How well do first-principles methods describe AgC6O2N2H5S (P21/c)?

Volume
- calculated, r2SCAN+D4: 10.34 Å³/atom
- calculated, r2SCAN+rVV10: 10.17 Å³/atom
- lab: 10.81 Å³/atom (293 K, diffraction)